formula	symmetry	case	theory	remark	result	experiment
tetragonal NiCu	P4/nmm	-	GGA-PBEsol	-	mean atomic volume 10.8 A^3/atom	-
InP	-	-1.2% biaxial strain in the (001) plane	Vashishta (force field)	-	lowest Γ-point phonon frequency excluding acoustic modes (imaginary reported as negative) 327.9 cm^-1	-
orthorhombic ZnInAlO4	Imma	-	r²SCAN	-	computed E_g 2.80 eV	-
orthorhombic AlB7Sb8	Pmm2	-	optB88-vdW	-	mean atomic volume 25.0 A^3/atom	-
tetragonal Co2NiIn	I4/mmm	-	rVV10	-	average DOS within approximately ±0.2 eV of the Fermi level 1.335 states/eV per atom; average Fermi velocity 2.220 10⁵ m/s; DOS spin polarization near E_F -73.22 %; max. atomic spin moment m_s 1.440 Bohr magnetons	-
orthorhombic SrPtIn2	Cmcm	-	GGA-PBE	-	mean atomic volume 25.2 A^3/atom	-
tetragonal Pb3Zr2O7	I4/mmm	-	SevenNet-l3i5 (machine-learned potential)	without LO-TO splitting	top zone-centre optical mode 665 cm^-1	-
cubic HfO2	Fm-3m	at 8 GPa	GGA-PBE	-	D_calc 10.88 g/cm^3; average nearest-neighbour interatomic distance 2.185 Å; min. NN distance for Hf 2.185 Å	HfO2 (fluorite, Fm-3m) at ambient pressure: density = 10.3 g/cm³ (high-temperature phase)
Bi2TiAlO6	Amm2	-	MACE-MPA-0 (machine-learned potential)	-	mean atomic volume 12.6 A^3/atom	-
calcite-type ZnCO3	-	on the lattice of NiCO3	r²SCAN	-	average nearest-neighbour interatomic distance 1.441 Å; average Zn-site bond length (6 nearest neighbors) 2.067 Å	-
orthorhombic ordered W0.5Mo0.5Te2	Pmmn	+0.75% uniaxial strain along [001]	rVV10	-	longest Mo bond length in the first coordination shell 2.774 Å; mean strain normal to the load axis -0.165 %	-
tetragonal KGe2Br5	I4/mcm	-	SCAN	-	orientationally averaged effective hole mass (harmonic average) 2.103 m_0	-
CaCu5-type LaNi5	-	-	WC	-	computed E_g 0.00 eV	band gap = 0 eV (a metal, no gap)
PbLa2ZrO6	I-42m	-	GGA-PBEsol	-	E_f -2.59 eV/atom	-
trigonal ordered Ta0.5Nb1.5SiC3	P3m1	-	GGA-PBEsol	-	average DOS within approximately ±0.4 eV of the Fermi level 0.382 states/eV per atom	-
GaSe	-	atomically thin sheet, +3% uniaxial strain in its plane, at right angles to a shortest lattice vector	r2SCAN+D3(BJ)-ATM	-	E_strain 6.503 meV atom⁻¹; σ_2D (uniaxial, tensile positive) 2.239 N/m	-